| Crystal | Space group | System | Theory | Remark | Result | experiment |
|---|---|---|---|---|---|---|
| AlSnTi4W2 | R-3m | - | DFT-PBE | - | ΔHf -0.20 eV atom⁻¹ | - |
| Hg3Se2Te | P3m1 | - | DFT-HSE06 | - | calculated E_gap 0.00 eV | - |
| Pt2Si3 | P6_3/mmc | biaxial ε∥ = +0.8%, (0001) plane | MACE-MPA-0 (machine-learned potential) | - | average volume per atom 16.2 Å^3/atom | - |
| ordered Hf0.4Zr0.4Ti0.2N | R-3m | - | PET-OMat-S (machine-learned potential) | - | lowest q = 0 optical phonon frequency ν_opt (minus sign if imaginary) 79.03 1/cm | - |
| BaMgO8Si2Sr2 | P-3m1 | - | DFT-PBE | - | cell parameter a 5.555 Å; unit cell dimension c 7.071 Å; mass density 4.579 g cm⁻³; average nearest-neighbor distance ⟨dNN⟩ 1.865 Å | - |
| ordered Mg0.4Zn0.6O | Imm2 | biaxial ε∥ = +3%, (010) plane | DFT-r2SCAN | doubtful | hole effective mass (harmonic mean over directions) 1.210 m0 | - |
| ordered Hf0.25Ti0.75Si | Pm | +3% (001) biaxial strain, out-of-plane dimension fixed | DFT-PBEsol | - | calculated E_gap 0.00 eV | - |
| rock-salt ClCs | - | - | PBE+D3(BJ) | - | average volume per atom 41.8 Å^3/atom | volume 43.24 Å³/atom (diffraction) |
| Mo3TaW3 | Cm | biaxial ε∥ = -0.5%, (001) plane | SevenNet-0 (machine-learned potential) | - | strain energy Es 0.632 meV/atom; mean biaxial stress (tension positive) -1.286 GPa | - |
| ordered In0.125Al0.875N | P3m1 | - | DFT-PBEsol | - | average volume per atom 11.0 Å^3/atom | - |
| CaCd4Sb4Ti | P2/m | - | DFT-PBEsol | doubtful | density of electronic states g(E) within roughly 0.2 eV on either side of the Fermi level 0.426 states/eV per atom | - |
| Hf2O9SnSr3 | P4/mmm | at 7.5 gigapascals | DFT-r2SCAN | - | electron effective mass m* 0.45 m0 | - |
| BTa | Fm-3m | lattice fixed to that of TaC | DFT-r2SCAN | - | density of electronic states g(E) within roughly 0.2 eV on either side of the Fermi level 0.156 states/eV per atom; mean Fermi speed 6.848 10⁵ m/s | - |
| As5Ga7P2 | R3m | - | DFT (LDA) | - | ΔHf -0.35 eV atom⁻¹ | - |
| CrO6W | P4/mmm | biaxial ε∥ = -3%, (001) plane | DFT-PBE | - | average volume per atom 12.2 Å^3/atom | - |
| hexagonal K3Sb | - | - | HSE06@PBE | - | calculated minimum vertical band gap 0.980 eV | band gap 1.1 eV (α) |